Computed values

Formula	Symmetry	System	Method	Remark	Result	measured
VCdI4	-	neutral V vacancy in a sheet, 36-atom cell, from the pure elements	r²SCAN	-	energy of formation 2.5 eV	-
tetragonal niobium telluride (Nb2Te)	P4/nmm	neutral Nb_Te, 24-atom simulation cell, Te-rich chemical potentials	r2SCAN+D3(BJ)-ATM	-	energy of formation 3.1 eV	-
(110) monoclinic SrSbO2Cl surface	P2_1/m	slab thickness = 10.5 Å	BEEF-vdW	-	IP 6.3 eV	-
monoclinic hafnium titanium sulfide (HfTi2S6)	C2/m	-	r2SCAN+D3(BJ)	-	median energy of optical excitations 2.704 eV	-
monoclinic ytterbium tantalum oxide (YbTaO4)	P2/c	-	HSE	4f levels left out	calculated direct gap E_g,dir 6.023 eV	-
rhombohedral Ti3Ru4Zn intermetallic	R-3m	(11-20) facet, slab thickness = 6.4 Å	r²SCAN	-	mean distance to the closest neighbouring atom 2.548 Å; film thickness (nucleus to nucleus) 4.534 Å; separation of the closest pair of atoms 2.479 Å	-
rhombohedral Cd7Se3Te4	R3m	As_Te (site 1 of 4), sublattice concentration 1/12	r²SCAN	-	unit cell dimension a 4.482 Å; c-axis lattice parameter 77.36 Å; average distance from the impurity site to the 4 nearest atoms 2.591 Å; ΔV_atom/V_atom -1.170 %	-
monoclinic Cd2Ag3CuGe2S4Se4	C2	-	HSE	-	formation enthalpy -0.4 eV/atom	-
tetragonal sodium silver chloride (NaAg2Cl3)	I4/mmm	(100) facet, slab thickness = 5.8 Å	MS1	-	EA 3.5 eV	-
hexagonal InYO3	P6_3cm	-	DD-RSH-CAM	-	calculated largest E_g near the Fermi energy 4.770 eV; calculated energy gap between occupied and unoccupied states 4.770 eV	band gap 3.8 eV (powder, diffuse reflectance edge)
H4MnO2Br2	C2/m	neutral Mn interstitial, 36-atom cell, from the pure elements	optB88-vdW	not the ground state; doubtful: it includes the strain energy of another functional's geometry	energy of formation 1.8 eV	-
monoclinic calcium nitride (Ca3N2)	C2/m	(100) facet, slab thickness = 12.1 Å	r²SCAN	-	IP 2.6 eV	-